Simulation summary

Crystal	Space group	System	experimental value	Theory	Atomic volume [Å³ per atom]
CoPtO2 delafossite	-	-1.5% isotropic strain within the (10-10) plane	-	PET-OMat-S (machine-learned potential)	10
Be4CsAs3	P4/mmm	-	-	r2SCAN	19
Mg5In	P4/mmm	-	-	BEEF-vdW	23
TiZrHfSSe5	P1	-	-	rVV10	24
TlLi2I3	P-4m2	at 4 GPa	-	r²SCAN+D4	29
B1 CdS	-	+0.5% uniaxial strain parallel to [111]	unstrained CdS (F-43m): volume 24.81 Å³/atom (diffraction)	r2SCAN	20
D022 Ni3Ta	-	-1.2% isotropic strain within the (001) plane	unstrained Ni3Ta (I4/mmm): volume 12.26 Å³/atom (diffraction)	r²SCAN+SOC	12
SnS2	R-3m	-	-	optB88-vdW	24
In2Pt2CdMg	P-4m2	-	-	vdW-DF-cx	22
β-GaSe	-	+0.75% uniaxial strain parallel to [1-100]	unstrained GaSe (P63/mmc): volume 24.13 Å³/atom (diffraction)	r²SCAN+D3(BJ)	25
Hg3Sb2BrCl	P1	-	-	rVV10	34
ZnPd3	I4/mmm	-	-	r²SCAN+SOC	15
Sb2SSe2	C2/m	-	-	PET-MAD-S 1.6+D3(BJ) (machine-learned potential)	26
Ga2MoVHf2	P-4m2	-	-	WC	17
SrAs2	P21/m	-	-	HSE06	26
TlPd2Pt	C2/m	-	-	HSE12s	16